{"formula": "Sn₅C₄Ge (112̄0)", "sg": "R3m", "case": "3.7 Å thick film", "xc": "r²SCAN", "E_surf [J m-2]": 0.94}
{"formula": "Ti₃ZrSi₄", "sg": "Pm", "case": "vanadium replacing Ti (site 3 of 3), 16.7% V doping", "xc": "PBE", "lattice parameter along the a axis [angstrom]": 5.076, "b-axis lattice constant [angstrom]": 3.681, "c lattice constant [angstrom]": 6.629, "average of the 7 shortest interatomic distances from the doping site [angstrom]": 2.661, "volume change per atom [%]": -1.313}
{"formula": "Bi₂S₃", "sg": "R3̄m", "case": "two-dimensional crystal, 2-layer", "xc": "LDA", "ionization potential [eV]": 6.35}
{"formula": "B2 AlSc", "sg": "Pm3̄m", "xc": "r²SCAN", "density of states N(E) averaged over approximately E_F ± 0.4 eV [states/eV per atom]": 0.447, "VRH shear modulus G [GPa]": 47.76, "aggregate Young's modulus Y (VRH) [GPa]": 120.0, "elastic tensor component C11 [GPa]": 101.2, "elastic tensor component C12 [GPa]": 72.65, "elastic tensor component C44 [GPa]": 100.6}
{"formula": "NbTaN₂", "sg": "P6̄m2", "xc": "PET-OMat-S (machine-learned potential)", "volume per atom [A^3/atom]": 11.0}
{"formula": "LaAlO3", "sg": "I4/mcm", "case": "(100) surface, 10.8 Å film", "xc": "PBE", "calculated bandgap [eV]": 3.77, "experiment": "bulk LaAlO3 (R-3c): band gap = 5.6 eV (single crystal, optical measurement)"}
{"formula": "MoWSi₄ (100)", "sg": "C2/m", "case": "15.7 Å thick film", "xc": "optB88-vdW", "remark": "doubtful: it includes the strain energy of another functional's geometry", "E_surf [J m-2]": 2.43}
{"formula": "β-Si₃N₄", "xc": "PBE", "lattice parameter along the a axis [angstrom]": 7.686, "c lattice constant [angstrom]": 2.934, "experiment": "a = 7.603, c = 2.909 Å (β)"}